Simulation summary

nickel oxide (NiO) in R-3m (+1.5% [1-100] uniaxial strain) was studied in PBEsol+SOC, where its largest spin moment on one atom equals 1.263 μB and its largest orbital moment on one atom, in size equals 0.123 μB. In experiments on unstrained NiO (NaCl type, rhombohedrally distorted, R-3m), the ordered moment is 1.8 μB (for Ni). Ag₂MnSeO₆ in R3 (120° spiral magnetic order) was studied in hybrid DFT (HSE06), where its largest spin moment on one atom equals 2.960 μB and its energy relative to the parallel start equals 2.314 meV per Mn atom. rhenium hexafluoride (ReF₆) in P-31m was studied in DFT (LDA), where its largest spin moment on one atom equals 0.689 μB. SrCaNi₄F₁₂ in C2/m was studied in DFT (r2SCAN), where its largest spin moment on one atom equals 1.756 μB. LuNi₂ Laves phase (lattice parameters set to PuNi₂ values) was studied in DFT-PBEsol, where its largest spin moment on one atom equals 0.000 μB, its Poisson's ratio (Hill average) equals 0.312, its longitudinal speed of sound in a polycrystal equals 4.411 km/s, its transverse speed of sound in a polycrystal equals 2.305 km/s and its elastic Debye temperature equals 316.9 K. Experiment gives unstrained LuNi2 (F-43m) a Debye temperature of 278 K (polycrystal, calorimetric, Cp/T against T² below 4 K). Within HISS, vanadium monoselenide (VSe) in P6₃/mmc ((10-10) biaxial strain, ε = -1.2%) (remark: not the ground state) is found to have a largest spin moment on one atom of 2.744 μB. Within PBEsol+SOC, Sm2O2Se in P-3m1 is found to have a largest spin moment on one atom of 5.018 μB and a largest orbital moment on one atom, in size of 1.991 μB. LiFeC₂O₆ in R-3 was studied in PBEsol+SOC (remark: not the ground state), where its largest spin moment on one atom equals 4.023 μB and its largest orbital moment on one atom, in size equals 0.021 μB. In₂NiFeF₇ in Imm2 was studied in DFT (r2SCAN), where its largest spin moment on one atom equals 4.220 μB. Within EV93, Sr₃CuPtO₆ in C2/c is found to have a largest spin moment on one atom of 0.560 μB. Within DFT (r2SCAN), CdCoF₅ in Immm (applied [010]–[001] shear of +1.2%) is found to have a largest spin moment on one atom of 3.263 μB, an energy relative to the unstrained cell of -0.589 meV/atom and a shear stress of -0.129 GPa. Within hybrid DFT (HSE06), ZrSnMoO₆ in Cm is found to have a largest spin moment on one atom of 1.794 μB. AgNi2IO6 in R3 (+1% biaxial strain in the (0001) plane) was studied in DFT-PBEsol (remark: not the ground state), where its largest spin moment on one atom equals 1.542 μB, its energy relative to the unstrained cell equals 1.738 meV/atom and its mean in-plane stress, positive in tension equals 2.438 GPa. CmS₂ in P2₁/m was studied in hybrid DFT (HSE06), where its largest spin moment on one atom equals 6.769 μB. ScNiO₃ in Pnma (antiferromagnetic order between adjacent (110) planes) was studied in DFT (r2SCAN), where its largest spin moment on one atom equals 0.727 μB and its energy relative to the ferromagnetic start equals 99.19 meV per Ni atom. iron monoboride (FeB) in Pnma (FM configuration) was studied in DFT (LDA), where its largest spin moment on one atom equals 1.066 μB. In experiments on FeB (Pnma), the ordered moment is 1.1 μB (for Fe, 4 K, magnetisation).